First-principles data

r2SCAN meta-GGA predicts that Ru7Nb3O20 in No. 11 has a density of 6.61 g/cm³, an energy above competing phases of 34 meV/atom, a cohesive energy of 5.73 eV/atom and a states at Fermi level of 0.28 per eV per atom.
r²SCAN+rVV10 predicts that TlAl3P4S16 (110) in No. 81 has a semilocal ionisation energy of 6.83 eV and a semilocal electron affinity of 4.83 eV.
r²SCAN+rVV10 gives MgZnAs2 in No. 12 a magnetic moment of 0.00 μB/atom.
r2SCAN meta-GGA predicts that KBiO3 (100) in No. 201 has a surface energy of 0.65 J/m2.
r2SCAN meta-GGA predicts that CaAlGeN3 in No. 9 has a bulk modulus of 138 GPa.
r²SCAN+U predicts that MoO3 in No. 161 has a volume of 13.4 Å³/atom. In experiments on MoO3 (Pnma), the volume is 12.68 Å³/atom (diffraction).
r2SCAN meta-GGA gives Ba10V6O25 in P-6 a shear modulus of 26 GPa and a Young's modulus of 68 GPa.
r²SCAN+rVV10 gives Hf2TeO6 in P21 a hole self-trapping energy of 0.42 eV and a depth of the self-trapped hole's level of 1.35 eV.